{"formula": "C15 Mo₂Zr", "sg": "#227", "xc": "vdW-DF-cx", "ΔEf [eV per atom]": -0.12, "observed": "formation enthalpy = -17.4 kJ/mol (powder, high-temperature direct synthesis calorimetry)"}
{"formula": "sinoite (disilicon dinitride oxide)", "xc": "RPBE", "ΔEf [eV per atom]": -1.45, "observed": "formation enthalpy = -925 kJ/mol (sinoite, 298.15 K)"}
{"formula": "wakefieldite (yttrium orthovanadate)", "xc": "LAK", "ΔEf [eV per atom]": -3.33}
{"formula": "zinc bromide (ZnBr₂)", "sg": "#142", "xc": "optB88-vdW", "ΔEf [eV per atom]": -0.90, "observed": "formation enthalpy = -78.6 kcal/mol (298 K)"}
{"formula": "γ-tin nitride", "xc": "r2SCAN+rVV10, corrected for spin-orbit coupling", "ΔEf [eV per atom]": -0.01}
{"formula": "alpha-chromia", "xc": "revPBE", "ΔEf [eV per atom]": -1.85, "observed": "formation enthalpy = -1139.7 kJ/mol (298 K)"}
{"formula": "AgZr₂", "sg": "#139", "xc": "r²SCAN", "ΔEf [eV per atom]": -0.10}
{"formula": "skutterudite LaRu₄Sb₁₂", "xc": "HSE06+D3", "ΔEf [eV per atom]": -0.56}
{"formula": "GeLi₂Zn", "sg": "#216", "xc": "LDA", "ΔEf [eV per atom]": -0.38}
{"formula": "spinel zinc manganite", "xc": "rVV10", "ΔEf [eV per atom]": -1.79, "observed": "formation enthalpy = -1337 kJ/mol (hetaerolite, 298.15 K)"}
{"formula": "B2 CoHf", "case": "geometry optimized with r2SCAN", "xc": "RPA", "remark": "from ferromagnetic hcp Co", "ΔEf [eV per atom]": -0.32, "observed": "formation enthalpy = -85.6 kJ/mol (298 K, direct synthesis calorimetry)"}
{"formula": "barium nickel fluoride (BaNiF₄)", "sg": "#36", "xc": "r²SCAN", "ΔEf [eV per atom]": -3.24}
{"formula": "ferrosilite (ferrous metasilicate)", "sg": "#61", "xc": "HSEsol", "ΔEf [eV per atom]": -2.43, "observed": "formation enthalpy = -1195 kJ/mol (298.15 K, critical evaluation of calorimetric and phase-equilibrium data)"}
{"formula": "AsCu₄KS₄", "sg": "#4", "xc": "LAK", "ΔEf [eV per atom]": -0.52}
{"formula": "AgRb₂S₄V", "sg": "#70", "xc": "PBEsol", "ΔEf [eV per atom]": -0.96}
{"formula": "rock-salt silver chloride", "sg": "#225", "xc": "r²SCAN", "ΔEf [eV per atom]": -0.64, "observed": "formation enthalpy = -127 kJ/mol (cubic, 298 K)"}
{"formula": "thallium selenoiodide (Tl₆SeI₄)", "sg": "#128", "xc": "PBE", "ΔEf [eV per atom]": -0.60, "observed": "formation enthalpy = -609.7 kJ/mol (298 K, EMF)"}
{"formula": "CsDyTe₃Zn", "sg": "#63", "xc": "rVV10", "ΔEf [eV per atom]": -1.08}
{"formula": "orthorhombic iron ditelluride", "xc": "revTPSS", "ΔEf [eV per atom]": -0.20, "observed": "formation enthalpy = -0.249 eV/atom (298 K)"}
{"formula": "tantalum pentachloride (TaCl₅)", "sg": "#12", "xc": "B3LYP", "remark": "it relaxed far from the starting structure", "ΔEf [eV per atom]": -1.53, "observed": "formation enthalpy = -859 kJ/mol, or -1.484 eV/atom (monoclinic, 298 K)"}
{"formula": "wurtzite-derived zinc silicon nitride", "xc": "PBE0", "ΔEf [eV per atom]": -0.88}
{"formula": "Zr2InC MAX phase", "sg": "P63/mmc", "xc": "revPBE", "ΔEf [eV per atom]": -0.70}
{"formula": "L12 NbRh₃", "xc": "RPBE", "ΔEf [eV per atom]": -0.53}
{"formula": "buetschliite (C₂CaK₂O₆)", "xc": "r2SCAN+D4", "ΔEf [eV per atom]": -2.20}
{"formula": "α-NbO2", "sg": "I41/a", "xc": "PBE0", "ΔEf [eV per atom]": -2.67, "observed": "formation enthalpy = -190.4 kcal/mol, or -2.752 eV/atom (deformed rutile, 298.15 K, third-law analysis of data at 1673-1823 K, H2 reduction equilibrium)"}
{"formula": "rock-salt magnesium sulfide", "sg": "#225", "xc": "BLYP", "ΔEf [eV per atom]": -1.54, "observed": "formation enthalpy = -347 kJ/mol, or -1.8 eV/atom (298 K)"}
{"formula": "shandite Co₃S₂Sn₂", "xc": "PBEsol", "ΔEf [eV per atom]": -0.44}
{"formula": "manganese sulfate (MnSO₄)", "sg": "#63", "xc": "r2SCAN+D3", "remark": "D3 may have made this false", "ΔEf [eV per atom]": -1.77, "observed": "formation enthalpy = -1065.3 kJ/mol (298 K)"}
{"formula": "Fe₂LuO₄", "sg": "#166", "xc": "HSEsol", "ΔEf [eV per atom]": -2.41}
{"formula": "LuNi", "sg": "#62", "xc": "OFR2", "ΔEf [eV per atom]": -0.48, "observed": "formation enthalpy = -94.59 kJ/mol (powder, high-temperature direct synthesis calorimetry)"}
{"formula": "B₆Na₃O₁₃V", "sg": "#19", "xc": "revPBE+D3", "ΔEf [eV per atom]": -2.30}
{"formula": "α-lithium zinc phosphate", "xc": "PBE0", "ΔEf [eV per atom]": -2.28}